compound, symmetry, case, functional, result, experiment
rhombohedral BaCu2Al, R-3m, -, DFT (PBEsol), "near-Fermi-level density of states (DOS, window half-width ≈ 0.2 eV) 0.528 states/eV per atom; mean Fermi speed 5.532 10⁵ m/s", -
beta-MoGe2, I4/mmm, -, DFT (r2SCAN), "near-Fermi-level density of states (DOS, window half-width ≈ 0.2 eV) 0.156 states/eV per atom; mean Fermi speed 4.218 10⁵ m/s; isotropically averaged Drude plasma energy 2.165 eV; ωp (basal plane) 1.995 eV; intraband plasma frequency ωp (E ∥ c) 2.469 eV; product of resistivity and electron mean free path, averaged over directions 57.49 10⁻¹⁶ Ω m²", -
orthorhombic Ir2RhAl3, Cmmm, -, r2SCAN+rVV10, "near-Fermi-level density of states (DOS, window half-width ≈ 0.2 eV) 0.287 states/eV per atom", -
LaPtPdAu, Pmmm, -, DFT (PBEsol), "near-Fermi-level density of states (DOS, window half-width ≈ 0.2 eV) 0.250 states/eV per atom; mean Fermi speed 5.023 10⁵ m/s; modulus of rigidity (Hill average) 33.44 GPa; Young's modulus E in the Hill approximation 92.77 GPa; isotropically averaged Drude plasma energy 3.656 eV; product of resistivity and electron mean free path, averaged over directions 27.54 10⁻¹⁶ Ω m²", -
rhombohedral GeSi6C, R3m, uniaxial strain ε = +2.4% along [1-100], DFT (LDA), "near-Fermi-level density of states (DOS, window half-width ≈ 0.2 eV) 0.037 states/eV per atom; ΔE vs. the undeformed cell 5.055 meV per atom; uniaxial stress σ (positive in tension) 3.829 GPa", -
orthorhombic LaInZnSn, Pmmm, -, DFT (PBEsol), "near-Fermi-level density of states (DOS, window half-width ≈ 0.2 eV) 0.482 states/eV per atom; modulus of rigidity (Hill average) 33.94 GPa; Young's modulus E in the Hill approximation 85.91 GPa; isotropically averaged Drude plasma energy 5.625 eV; product of resistivity and electron mean free path, averaged over directions 12.46 10⁻¹⁶ Ω m²; Poisson's ratio (Hill) 0.266", -
tetragonal Ta3Nb4, I4/mmm, (110)-plane biaxial strain: -0.75%, r2SCAN+D3(BJ), "near-Fermi-level density of states (DOS, window half-width ≈ 0.2 eV) 1.394 states/eV per atom; ΔE vs. the undeformed cell 1.493 meV per atom; mean in-plane stress σ∥ (positive = tensile) -1.844 GPa", -
tetragonal AgB, I4/mmm, -, DFT (r2SCAN), "near-Fermi-level density of states (DOS, window half-width ≈ 0.2 eV) 0.265 states/eV per atom; mean Fermi speed 8.776 10⁵ m/s; isotropically averaged Drude plasma energy 6.234 eV; ωp (basal plane) 6.739 eV; intraband plasma frequency ωp (E ∥ c) 5.075 eV; product of resistivity and electron mean free path, averaged over directions 11.43 10⁻¹⁶ Ω m²", -
trigonal Mg2Y3Al, P-3m1, in the unit cell of Mg2Y3In, hybrid DFT (HSE06), "near-Fermi-level density of states (DOS, window half-width ≈ 0.2 eV) 0.696 states/eV per atom", -
tetragonal Ti2PdNiZn2In2, P-4m2, -, DFT (r2SCAN), "near-Fermi-level density of states (DOS, window half-width ≈ 0.2 eV) 0.484 states/eV per atom", -
CrMoNi8, P4/m, -, DFT (r2SCAN), "near-Fermi-level density of states (DOS, window half-width ≈ 0.2 eV) 1.099 states/eV per atom", -
L12 MnPt3, -, -, WC, "near-Fermi-level density of states (DOS, window half-width ≈ 0.2 eV) 0.815 states/eV per atom; mean Fermi speed 4.089 10⁵ m/s; spin polarization P close to the Fermi level 25.14 %; maximum spin magnetic moment on a single atom 3.785 μ_B", ordered moment = 3.6 μB (for Mn)
tetragonal Sc2AgAl, P4/mmm, -, hybrid DFT (HSE06), "near-Fermi-level density of states (DOS, window half-width ≈ 0.2 eV) 0.464 states/eV per atom; mean Fermi speed 4.981 10⁵ m/s", -
orthorhombic LaNiO3, Imma, under +1.5% shear between [010] and [001], optB88-vdW, "near-Fermi-level density of states (DOS, window half-width ≈ 0.2 eV) 0.312 states/eV per atom", -
orthorhombic IrAg3, Cmmm, in the unit cell of IrRh3, hybrid DFT (HSE06), "near-Fermi-level density of states (DOS, window half-width ≈ 0.2 eV) 0.485 states/eV per atom; mean Fermi speed 5.412 10⁵ m/s", -
trigonal Hf2Nb2VN5, P3m1, -, MS-PBEl, "near-Fermi-level density of states (DOS, window half-width ≈ 0.2 eV) 0.345 states/eV per atom", -
γ′-Ni3Al, Pm-3m, +0.8% biaxial strain in the (001) plane, DFT (PBEsol), "near-Fermi-level density of states (DOS, window half-width ≈ 0.2 eV) 0.901 states/eV per atom; mean Fermi speed 2.374 10⁵ m/s; spin polarization P close to the Fermi level -38.70 %; maximum spin magnetic moment on a single atom 0.260 μ_B; ΔE vs. the undeformed cell 0.953 meV per atom; mean in-plane stress σ∥ (positive = tensile) 1.696 GPa", "unstrained Ni3Al (cubic Cu3Au type (L1_2), Pm-3m): ordered moment = 0.075 μB (for Ni, magnetisation)"
tetragonal Rh2PdZn3, P4/mmm, (100)-plane biaxial strain: -0.5%, r2SCAN+D3(BJ)-ATM, "near-Fermi-level density of states (DOS, window half-width ≈ 0.2 eV) 0.359 states/eV per atom; ΔE vs. the undeformed cell 0.456 meV per atom; mean in-plane stress σ∥ (positive = tensile) -1.084 GPa", -
ζ-Ti4N3, -, -, r2SCAN+SOC, "near-Fermi-level density of states (DOS, window half-width ≈ 0.2 eV) 0.510 states/eV per atom", -
orthorhombic Ta3Rh5, Cmmm, (001)-plane biaxial strain: -1.6%, DFT (r2SCAN), "near-Fermi-level density of states (DOS, window half-width ≈ 0.2 eV) 0.730 states/eV per atom; ΔE vs. the undeformed cell 6.846 meV per atom; mean in-plane stress σ∥ (positive = tensile) -4.687 GPa", -
rhombohedral Ga4Bi3As, R3m, -, r2SCAN+D3(BJ)-ATM, "near-Fermi-level density of states (DOS, window half-width ≈ 0.2 eV) 0.076 states/eV per atom", -
RuPdSi, F-43m, -, DFT (PBEsol), "near-Fermi-level density of states (DOS, window half-width ≈ 0.2 eV) 0.679 states/eV per atom; mean Fermi speed 5.229 10⁵ m/s; modulus of rigidity (Hill average) 67.75 GPa; Young's modulus E in the Hill approximation 183.8 GPa; second-order elastic constant C11 387.3 GPa; second-order elastic constant C12 126.9 GPa", -
hcp Fe, P63/mmc, -, hybrid DFT (HSE06), "near-Fermi-level density of states (DOS, window half-width ≈ 0.2 eV) 0.790 states/eV per atom; mean Fermi speed 5.414 10⁵ m/s", -
tetragonal Ta5Mn, P4/mmm, -, DFT (PBEsol), "near-Fermi-level density of states (DOS, window half-width ≈ 0.2 eV) 0.867 states/eV per atom; modulus of rigidity (Hill average) 76.58 GPa; Young's modulus E in the Hill approximation 205.9 GPa; second-order elastic constant C11 336.5 GPa; second-order elastic constant C12 159.2 GPa; second-order elastic constant C13 171.8 GPa", -